First-principles data

Calculations on CsRbAu2 (P4/mmm) with DFT-PBEsol yield an elastic stiffness coefficient c13 of 12.62 GPa, an elastic stiffness coefficient c33 of 21.26 GPa, an elastic stiffness coefficient c44 of 11.17 GPa, a ν_VRH of 0.279, an aggregate compressional wave velocity V_P of 1.895 km s⁻¹ and a speed of sound (shear waves, polycrystal) of 1.050 km s⁻¹. With DFT (LDA), we obtain for W2NbCN2 (Cm, monoclinic) an E_f of -1.00 eV atom⁻¹. Calculations on CdHg2STe2 (Cm, monoclinic) with PET-MAD-S 1.6 (machine-learned potential) yield a lowest zone-centre optic mode frequency (negative when imaginary) of 19.58 cm^-1, a direction-averaged lattice contribution to the thermal conductivity at 300 K of 0.707 W/m-K and an average lattice thermal conductivity of the isotopically pure crystal at 300 K of 0.708 W/m-K. Calculations on Cd2SSe (R3m, rhombohedral) (under biaxial strain of -1.5% in the (0001) plane) with DFT-PBEsol yield a volume per atom of 26.0 Å³ per atom. With PET-OMAD-S (machine-learned potential), we obtain for In2ZnTe4 (I-4, tetragonal) a B_0 of 30 GPa. Calculations on Ga5AlP2As4 (R3) (+2.4% uniaxial strain along [1-100]) with GFN1-xTB (tight binding) yield an energy difference ΔE with respect to the unstrained lattice of 3.381 meV/atom and an axial stress under uniaxial loading (tensile positive) of 1.943 GPa. With DFT-PBEsol, we obtain for Mn2Ba3O8 (R-3m, rhombohedral) a largest local spin magnetic moment μ_spin of 1.434 Bohr magnetons. With OFR2, we obtain for Al3GaSb4 (R3m, rhombohedral) a volume per atom of 28.9 Å³ per atom. With v2-sregTM, we obtain for BaPtBiO6 (P312) (+0.5% uniaxial strain along [11-20]) a N(E) within ~0.2 eV of E_F of 0.872 states/eV per atom. With DFT-PBEsol, we obtain for AlTi2C (R-3m, rhombohedral) a lowest zone-centre optic mode frequency (negative when imaginary) of 177.6 cm^-1. With DFT-r2SCAN, we obtain for SrSiF (R-3m, rhombohedral) a lowest zone-centre optic mode frequency (negative when imaginary) of 92.53 cm^-1, an average electronic part of the relative permittivity of 7.715 and a static refractive index n(0) averaged over directions of 2.778. With PET-MAD-S 1.6 (machine-learned potential), we obtain for TiZrSn2Bi2 (P4mm) a volume per atom of 24.0 Å³ per atom. With DFT-PBEsol, we obtain for Mg2GeO4 (Cmc21) (at 5 GPa) a calculated band gap of 3.58 eV. Measurements on Mg2GeO4 (spinel, Fd-3m) find an optical gap of 5.1 eV (film, spectroscopic ellipsometry). Calculations on LiBaBSe3 (C2/m, monoclinic) (external pressure of 6 GPa) with DFT-PBEsol (remark: without LO-TO splitting) yield an ω_max(Γ) of 756 cm^-1. Calculations on HfCuIn (P63/mmc) with DFT-r2SCAN yield a volume per atom of 18.1 Å³ per atom. With SevenNet-0 (machine-learned potential), we obtain for K2BiF6 (P-3m1) a volume per atom of 17.8 Å³ per atom. With PET-OMAD-S (machine-learned potential), we obtain for ScCuSe2 (C2/m) a volume per atom of 20.0 Å³ per atom. Calculations on AlTi4MgC2 (P-6m2, hexagonal) with DFT-PBEsol yield a lowest zone-centre optic mode frequency (negative when imaginary) of 69.53 cm^-1. With DFT-PBEsol, we obtain for Pd2Ge (I4/mmm, tetragonal) a basal-plane resistivity scaling figure of merit (ρ_0λ) of 16.10 10⁻¹⁶ Ω m², a ρλ along the c-axis of 6.849 10⁻¹⁶ Ω m² and a structural energy difference relative to the P-62m form of 112.8 meV/atom. With DFT-PBEsol, we obtain for In6P2AsSb3 (P3m1, trigonal) an elastic stiffness coefficient c44 of 20.75 GPa, a ν_VRH of 0.294, an empirically estimated Vickers hardness of 3.632 GPa, an aggregate compressional wave velocity V_P of 3.895 km s⁻¹, a speed of sound (shear waves, polycrystal) of 2.104 km s⁻¹ and a Debye characteristic temperature from elastic data of 224.2 K. Calculations on SrZnO2 (P3121) with HISS yield a calculated band gap of 4.72 eV. As measured, SrZnO2 (Pnma) has a band gap of 3.95 eV (nanostructure, optical absorption edge). Calculations on AgPdSrLa (Amm2, orthorhombic) with DFT-HSE06 (remark: doubtful: it includes the strain energy of another functional's geometry) yield an E_f of -0.51 eV atom⁻¹. With DFT-HSE06, we obtain for ZnIn2SnN4 (I-4) (+2.25% shear strain between [100] and [001]) a calculated band gap of 0.81 eV. Calculations on HgCd2MgTe4 (P-42m, tetragonal) with HISS yield a calculated E_g^dir of 1.787 eV. Calculations on K2NiF4-type Ca2SiO4 with optB86b-vdW (remark: without LO-TO splitting) yield an ω_max(Γ) of 735 cm^-1. Calculations on Li2GeO3 (P212121) with PBEsol+D3(BJ) yield a calculated band gap of 3.54 eV. Experiment gives Li2GeO3 (Cmc21) an optical gap of 6.0 eV. With DFT-PBEsol, we obtain for Al2GaN3 (Imm2, orthorhombic) a static k value of 9.1. Calculations on MgZn2Rh4Ti (P4/mmm, tetragonal) (at the lattice parameters of TiRh4Zn2Al) with DFT-r2SCAN yield a ρ(300 K) of 8.5 μΩ-cm. Calculations on AgKTe (P6_3/mmc, hexagonal) with DFT-r2SCAN yield a lowest zone-centre optic mode frequency (negative when imaginary) of 38.02 cm^-1. Calculations on Ti2TaNbCu8 (C2/m) with DFT-r2SCAN yield a lowest zone-centre optic mode frequency (negative when imaginary) of 82.36 cm^-1. Calculations on AlCoIrTi (F-43m, cubic) (at the lattice parameters of HfIrCoAl) with DFT-r2SCAN (remark: without LO-TO splitting) yield an ω_max(Γ) of 274 cm^-1. Calculations on In6As2SeS3 (C2, monoclinic) with DFT-PBEsol yield a speed of sound (shear waves, polycrystal) of 2.291 km s⁻¹ and a Debye characteristic temperature from elastic data of 270.2 K.